compound & space group & system & theory & remark & result & measured \\
\hline
Ra2LuMoO6 & Fm-3m & (110) surface, 8.9 Å film & r2SCAN+D3(BJ) & - & electronic DOS in a window of about ±0.2 eV centered on the Fermi energy 0.493 states/eV per atom & - \\
NiV2Se6 & C2/m & sheet, 2 layers & r2SCAN+rVV10 & - & computed E$_g$ 0.00 eV & - \\
Hf$_2$FeCu & P4/mmm & (110) face, 8.8 Å thick & r2SCAN meta-GGA & - & net magnetic moment μ 0.09 μB/atom & - \\
In$_6$AlAs$_6$Sb & Cm & Si$_{As}$ (site 2 of 6), substitution level 1/18 & r2SCAN meta-GGA & - & computed energy of the lowest unoccupied state relative to the highest occupied state 0.000 eV & - \\
K$_3$Cu$_3$P$_2$ & R-3m & Cu$_{P}^{×}$, supercell of 32 atoms & GGA-PBEsol & - & computed width of the largest electronic gap close to E$_F$ 0.515 eV; computed energy of the lowest unoccupied state relative to the highest occupied state 0.515 eV & - \\
Ba$_2$NiF$_6$ & P-3m1 & (10-10) face, 9.9 Å thick & HSE06 hybrid DFT & - & mean NN distance 2.167 Å; z$_{max}$ − z$_{min}$ of the slab's atomic positions 8.500 Å; minimum distance between any two atoms 1.954 Å & - \\
HfZr$_4$C$_4$ & I4/m & (001) face, 9.3 Å thick & r2SCAN+SOC & - & vacuum work function 3.56 eV & - \\
TaPt & Pmma & (001) face, 9.9 Å thick & r2SCAN+SOC & - & electronic DOS in a window of about ±0.2 eV centered on the Fermi energy 0.820 states/eV per atom & - \\
Zr2TiNi4Sb4 & I-42m & - & HSE06 hybrid DFT & - & computed width of the largest electronic gap close to E$_F$ 0.704 eV; computed energy of the lowest unoccupied state relative to the highest occupied state 0.704 eV & - \\
Mo2ReS5Te & Cm & Sb substituting for Te, 1 in 4 & rev-vdW-DF2 & doubtful: it includes the strain energy of another functional's geometry & substitution energy E$_{sub}$ -0.21 eV & - \\
Al8P7As & Amm2 & - & GGA-PBEsol & - & computed width of the largest electronic gap close to E$_F$ 1.310 eV; computed energy of the lowest unoccupied state relative to the highest occupied state 1.310 eV & - \\
ordered In$_{0.5}$Ga$_{0.5}$P & P1 & Ru$_{Ga}$ (site 1 of 2), substitution level 1/8 & r2SCAN meta-GGA & - & substitution energy E$_{sub}$ 1.71 eV & - \\
Sc2W2C3 & C2/m & (001) surface, 15.5 Å film & HSE12 & - & vacuum work function 4.49 eV & - \\
MoNiB$_2$ & P2$_1$/m & (010) face, 12.1 Å thick & GGA-PBEsol & - & E$_{surf}$ 3.47 J/m2 & - \\
CsH$_2$N & - & (110)-oriented slab, ca. 10 Å thick, in the ordered crystal's own setting, outermost H sites occupied by Li & GGA-PBEsol & - & distance between the outermost atomic planes 10.80 Å; first-neighbor distance from a substitutional site to the film's host atoms 1.740 Å & - \\
Ta$_2$WCo$_9$ & P-3m1 & - & vdW-DF3-opt1 & - & electronic DOS in a window of about ±0.4 eV centered on the Fermi energy 0.963 states/eV per atom & - \\
BiTe$_2$ & C2/m & freestanding sheet, 1-layer-thick film & r2SCAN+D3(BJ) & - & formation energy from the elements -0.03 eV atom⁻¹ & - \\
B$_6$P$_2$AsSb$_3$ & P3m1 & V$_{B}^{×}$ (next to 3 As and 1 Sb), supercell of 48 atoms & HSE06 hybrid DFT & doubtful & total spin magnetic moment of the cell 0.500 Bohr magnetons; highest spin magnetic moment among all atomic sites 0.037 Bohr magnetons & - \\
CeC$_3$O$_6$H$_3$ & R3m & Li$_{i}^{×}$, supercell of 26 atoms & GGA-PBEsol & - & largest host-atom relaxation distance 2.612 Å & - \\
Heusler TiRu$_2$Si & - & - & SCAN & - & computed E$_g$ 0.17 eV & band gap 0.24 eV (polycrystal) \\
Hf$_3$Pt$_2$Se$_{10}$ & C2/m & freestanding sheet, 1-layer-thick film & r2SCAN+D3(BJ)+SOC & - & electron affinity (EA) 4.57 eV & - \\
Na$_3$Ba$_3$As$_2$Bi & P-62m & - & PET-OMat-S (machine-learned potential) & without LO-TO splitting & highest optical phonon frequency at Γ 174 cm^-1 & - \\
Cu$_2$ZnSnSe$_4$ & I-42m & Li$_{Sn}$, substitution level 1/4 & MACE-MPA-0 (machine-learned potential) & - & substitution energy E$_{sub}$ -0.17 eV & - \\
KHBr2 & I4/mcm & - & HSE06 hybrid DFT & - & polycrystalline shear modulus in the Voigt-Reuss-Hill approximation 6.22 GPa; modulus of elasticity (Hill average) 15.82 GPa; elastic stiffness coefficient c$_{11}$ 22.77 GPa; elastic stiffness coefficient c$_{12}$ 12.78 GPa; elastic stiffness coefficient c$_{13}$ 5.22 GPa; elastic stiffness coefficient c$_{33}$ 16.38 GPa & - \\